compound & space group & case & functional & calculated band gap [eV] & observed \\
\hline
CaCdF4 & No. 65 & - & GGA-PBEsol & 4.41 & - \\
CsGeI3 & No. 160 & - & GW (G0W0 from PBE) & 1.56 & band gap = 1.51 eV (20 K, band-edge photoluminescence peak) \\
ordered Mg0.25Zn0.75O & No. 38 & - & HSE06@PBE & 2.99 & Mg0.25Zn0.75O (alloy, P63mc): band gap = 3.83 eV (film, optical absorption) \\
6H-SiC & No. 186 & - & HSE & 2.93 & band gap = 3.0 eV (6H, UV-Vis-NIR transmission) \\
Sc3AlN4 & Pm & - & r²SCAN & 1.37 & - \\
FeCoNi & Imm2 & +3% uniaxial strain along [010], other dimensions held & DFT-LDA & 0.00 & - \\
InGa3O6 & R3 & - & HSE06@PBE & 3.78 & (In0.25Ga0.75)2O3 (alloy): band gap = 4.55 eV (PLD film) \\
Sr2H2ClBr & P4mm & +2.25% shear strain between [110] and [001] & HSE & 4.97 & - \\
PbZnNCl & No. 156 & (0001) in-plane biaxial strain of +3% & GW (G0W0 from PBE) & 2.27 & - \\
KBa4Bi3O & I4/mcm & on the lattice of KBa4Sb3O & HSEsol & 1.34 & - \\
Hf2GeSiO8 & No. 119 & lattice fixed to that of Hf2SnSiO8 & HSEsol & 6.02 & - \\
trigonal Se & No. 152 & - & r²SCAN & 1.26 & band gap = 1.74 eV \\